Q: What does rev-vdW-DF2 give for Ge2SiC (space group P-6m2, no. 187) (pressure: 0.5 GPa)?
A: The computed energy band gap is 0.00 eV.

Task: estimate the GLLB-SC result for tetragonal BTO (under biaxial strain of +1.5% in the (001) plane).
Answer: computed energy band gap 3.81 eV
Experiment gives unstrained BaTiO3 (tetragonal, P4mm) a band gap of 3.3 eV.

Q: What does DFT-LDA give for Ga3Al2InN6 (space group P31m, no. 157)?
A: The computed energy band gap is 2.20 eV.

Task: estimate the HSE06@PBE result for Sn3GeSi2N8 (space group C2, no. 5) (uniaxial [010] strain of -0.8%).
Answer: computed energy band gap 2.15 eV

Task: estimate the WC result for NiCuAl2 (space group P2/m, no. 10).
Answer: computed energy band gap 0.00 eV

Q: What does GW (G0W0 from LDA) give for cubic cadmium fluoride?
A: The computed energy band gap is 5.58 eV.
Experiment gives it a band gap of 7.8 eV (an indirect gap, at an unstated temperature).

Q: What does HSE06@PBE give for LiSbTe2 (space group R-3m, no. 166)?
A: The computed energy band gap is 1.06 eV.

Q: What does GGA-PBE give for W2Mo (space group Fmmm, no. 69)?
A: The computed energy band gap is 0.00 eV.

Task: estimate the RPBE result for WMoIr3Al7 (space group P312, no. 149).
Answer: computed energy band gap 0.00 eV

Task: estimate the DFT-LDA result for MnFeNi6 (space group P4/mmm, no. 123) (under biaxial strain of -3% in the (001) plane).
Answer: computed energy band gap 0.00 eV

Q: What does GGA-PBE give for Fe4C (space group P-43m) (on the lattice of Fe4N)?
A: The computed energy band gap is 0.00 eV.

Q: What does WC give for paraelectric SnPS3 (under biaxial strain of +1.5% in the (001) plane)?
A: The computed energy band gap is 1.75 eV.